Calculated properties

Ir3CuAl4 (P4/mmm, tetragonal) by r2SCAN → electronic DOS in a window of about ±0.2 eV centered on the Fermi energy 0.309 states/eV per atom
TaNbRu3Co3 (P4mm, tetragonal) by HSE06 → electronic DOS in a window of about ±0.2 eV centered on the Fermi energy 0.587 states/eV per atom
Sr3V2O6 (I4/mmm, tetragonal) by HSE06 → magnetization M 0.4 μ_B/atom
Ga6Se5S (P3m1), at 1.5 GPa by r²SCAN+D3(BJ) → atomic volume 23 Å^3/atom
Al3GaGeAs2Se (Cm) by r²SCAN+D3(BJ)-ATM+SOC (remark: doubtful: it includes the strain energy of another functional's geometry) → formation enthalpy -0.5 eV/atom
fergusonite lutetium tantalate (C2/c, monoclinic), uniaxially strained by -0.5% along [001] by HSE06 → calculated VBM–CBM gap 5.7 eV
YAl2CNO (R-3m, rhombohedral), in the unit cell of ScAl2CNO by HSE06 → calculated VBM–CBM gap 0.8 eV
SrAuBi (P-6m2, hexagonal) by r2SCAN → ρ 8.907 g/cm³, avg. NN distance r_NN 3.052 angstrom, a 4.808 angstrom, c 4.596 angstrom, mean Au-site bond distance (CN = 3) 2.776 angstrom
Si2CSn (Fmm2), -3% biaxial strain in the (010) plane by r2SCAN → E_strained − E_unstrained 24.71 meV atom⁻¹, mean in-plane stress σ_∥ (positive = tensile) -7.282 GPa
barium fluorosilicate (Fm-3m, cubic) by SevenNet-0 (machine-learned potential) → atomic volume 20 Å^3/atom [experimental value: BaSiF6 (R-3m): volume = 13.08 Å³/atom (diffraction)]
Zr3C2 (P-3m1, trigonal) by LDA → formation enthalpy -0.8 eV/atom
VPt3 (Pm-3m), -1.5% uniaxial strain along [001] by HISS → electronic DOS in a window of about ±0.2 eV centered on the Fermi energy 0.341 states/eV per atom, spin polarisation near the Fermi level 50.68 %, largest on-site spin moment 1.991 Bohr magnetons, E_strained − E_unstrained 3.069 meV atom⁻¹, applied uniaxial stress (σ > 0 for tension) -4.015 GPa [experimental value: unstrained VPt3 (phase not stated): ordered moment = 1 μB (for V, 1.7 K, atomically ordered)]